Computed values

According to GGA-PBEsol, cubic Pd2AgZn in Fm-3m (at a pressure of 8 GPa) has a N(E) within ~0.2 eV of EF of 0.179 states/eV per atom and an average Fermi velocity of 9.884 10⁵ m/s.
According to HSE, trigonal Li2O in P-3m1 has a computed minimum direct energy gap of 3.600 eV.
According to vdW-DF2, InS in Pnnm (+0.5% biaxial strain in the (001) plane) has a computed electronic band gap of 1.1 eV. In the lab, unstrained InS (Pnnm) shows a band gap of 1.9 eV (single crystal, 300 K, optical measurements).
According to rev-vdW-DF2, tetragonal LaYPt2B2N2 in P4mm (remark: doubtful: it includes the strain energy of another functional's geometry) has a ΔHf of -1.2 eV/atom.
At the PET-OMAD-S (machine-learned potential) level, monoclinic PbSi5 in C2/m ((001)-plane biaxial strain: +2.4%) shows a minimum optical phonon frequency ω_min at the Γ point (imaginary modes negative) of 43.82 cm^-1.
At the PET-OMAD-S (machine-learned potential) level, orthorhombic Sr3SiO in Imma shows a K0 of 49 GPa.
According to r²SCAN, tetragonal Ti3W5 in I-4m2 has an intrinsic resistivity at 300 K of 24 micro-ohm cm.
At the MACE-MPA-0 (machine-learned potential) level, rhombohedral CsKScInCl6 in R3 shows a speed of sound (shear waves, polycrystal) of 1.517 km s⁻¹ and a Debye characteristic temperature from elastic data of 157.0 K.